Within PBEsol, tetragonal InFeRh4Al2 (space group P4/mmm) (remark: not the ground state) is found to have a formation energy of -0.6 eV per atom.
Within PBEsol, tetragonal CaRhN (space group P42/mmc) is found to have a formation energy of -0.7 eV per atom.
cubic Ta12SnRh3 (space group Fm-3) was studied in PET-OMat-S (machine-learned potential), where its formation energy equals -0.3 eV per atom.
monoclinic As4Se2S3 (space group C2/c) was studied in PBEsol+D3 (remark: doubtful: it includes the strain energy of another functional's geometry), where its formation energy equals 0.0 eV per atom.
hexagonal TaNiGa (space group P-62m) was studied in HSE06 (remark: doubtful: it includes the strain energy of another functional's geometry), where its formation energy equals -0.4 eV per atom.
Within LDA, trigonal Ti2N2S (space group P-3m1) (remark: doubtful: it includes the strain energy of another functional's geometry) is found to have a formation energy of -1.7 eV per atom.
TiTa2GeC4 (space group R3m) was studied in PBEsol, where its formation energy equals -0.2 eV per atom.
Within HSE06, tetragonal HfRu2Cu (space group P4/mmm) (remark: doubtful: it includes the strain energy of another functional's geometry) is found to have a formation energy of -0.3 eV per atom.
Within RPA@r²SCAN, tetragonal Zr2WAu (space group P4/mmm) is found to have a formation energy of -0.2 eV per atom.
Within RPA@r²SCAN, tetragonal HfCd (space group P4/nmm) (remark: doubtful: it includes the strain energy of another functional's geometry) is found to have a formation energy of -0.1 eV per atom.
monoclinic CdN4H8Cl2 (space group C2/m) was studied in LAK (remark: doubtful: it includes the strain energy of another functional's geometry), where its formation energy equals -0.5 eV per atom.
orthorhombic Ti2Cu3 (space group Cmcm) was studied in PBEsol, where its formation energy equals -0.1 eV per atom. In experiments on Ti2Cu3 (P4/nmm), the formation enthalpy is -46.8 kJ/mol (calorimetry).
Cs5KAs2 (space group P-6m2) was studied in PBEsol, where its formation energy equals -0.3 eV per atom.
Within r2SCAN, rhombohedral ordered Hg0.6Cd0.4Te (space group R-3m) (remark: doubtful: it includes the strain energy of another functional's geometry) is found to have a formation energy of -0.2 eV per atom.
triclinic SrCaPb4O10 (space group P1) was studied in MACE-MPA-0 (machine-learned potential), where its formation energy equals -1.5 eV per atom.
MgCdPt3Si (space group R3m) was studied in LDA (remark: doubtful: it includes the strain energy of another functional's geometry), where its formation energy equals -0.7 eV per atom.
orthorhombic Pd5Ga (space group Pmmn) was studied in BLYP (remark: doubtful: it includes the strain energy of another functional's geometry), where its formation energy equals -0.2 eV per atom.
Within PBEsol, MgSb4O8 (space group P-1) is found to have a formation energy of -1.5 eV per atom.
BaPb (space group P63/mmc) was studied in PBEsol, where its formation energy equals -0.4 eV per atom. Experiment gives BaPb (Cmcm) a formation enthalpy of -36 kcal/mol (298 K).
Within PET-MAD-S 1.6 (machine-learned potential), orthorhombic ordered PbS0.6Se0.4 (space group Immm) is found to have a formation energy of -0.7 eV per atom.
Within rev-vdW-DF2, hexagonal Ta2MoS4Se2 (space group P-6m2) is found to have a formation energy of -1.0 eV per atom.
Within r²SCAN+SOC, cubic Na3VTe4 (space group P-43m) is found to have a formation energy of -0.7 eV per atom.
InHf5N4 (space group C2/m) was studied in PET-OMat-S (machine-learned potential), where its formation energy equals -0.9 eV per atom.
Sn2Ti2S3Te5 (space group P3m1) was studied in r²SCAN+rVV10, where its formation energy equals -0.5 eV per atom.
Within r2SCAN, rhombohedral TlLaIn2Cl6 (space group R3) (remark: doubtful: it relaxed to a cell whose proportions differ from the given one's by over 8%) is found to have a formation energy of -1.7 eV per atom.
Within PBEsol, Ruddlesden–Popper Sr3Ti2O7 is found to have a formation energy of -3.2 eV per atom.
orthorhombic C2H10N2S5 (space group P21212) was studied in HSE06+D3(BJ) (remark: doubtful: it includes the strain energy of another functional's geometry), where its formation energy equals -0.2 eV per atom.
tetragonal Sr2MgAl7 (space group P-4m2) was studied in PBEsol, where its formation energy equals -0.2 eV per atom.
cubic LaO2 (space group Fm-3m) was studied in RPA@r²SCAN (remark: doubtful: a missing or small moment may come from starting with too little spin, or none), where its formation energy equals -2.8 eV per atom.
tetragonal MnZn2InN (space group P4/mmm) was studied in HSE06 (remark: doubtful: it includes the strain energy of another functional's geometry), where its formation energy equals 0.2 eV per atom.
hexagonal Sc3Pd2In4 (space group P-6) was studied in rMS-RPBEl, where its formation energy equals -0.7 eV per atom.
Within HSE06, Sr2CuPd3P4 (space group P-4m2) (remark: doubtful: it includes the strain energy of another functional's geometry) is found to have a formation energy of -0.8 eV per atom.